According to r²SCAN, wurtzite lanthanum nitride has a ∂E$_g$/∂p of -3.6 meV/GPa, a calculated band-gap deformation potential dE_g/d ln V of 0.30 eV, a calculated V(∂E$_g$^dir/∂V) of 5.77 eV and a bulk modulus of 81.8 GPa. Experiment gives LaN (Fm-3m) a bulk modulus of 135.5 GPa (powder, high-pressure XRD).

According to r2SCAN+rVV10, monoclinic NbS$_3$ (niobium trisulfide) (P2$_1$/c, no. 14) has a ∂E$_g$/∂p of -55.8 meV/GPa, a calculated band-gap deformation potential dE_g/d ln V of 2.20 eV, a calculated V(∂E$_g$^dir/∂V) of 1.78 eV and a bulk modulus of 39.4 GPa.

At the r2SCAN+U+rVV10 level, trigonal Br$_6$CdMn$_2$ (P$\bar{3}$1m, no. 162) shows a ∂E$_g$/∂p of -0.3 meV/GPa, a calculated band-gap deformation potential dE_g/d ln V of 0.01 eV, a calculated V(∂E$_g$^dir/∂V) of 0.01 eV, a logarithmic volume derivative of the magnetic moment of 0.02 and a bulk modulus of 19.3 GPa.

At the r²SCAN level, monoclinic F$_5$KLiTm (P2$_1$/c, no. 14) (remark: 4f levels left out) shows a ∂E$_g$/∂p of 118 meV/GPa, a calculated band-gap deformation potential dE_g/d ln V of -7.00 eV, a calculated V(∂E$_g$^dir/∂V) of -6.47 eV and a bulk modulus of 59.4 GPa.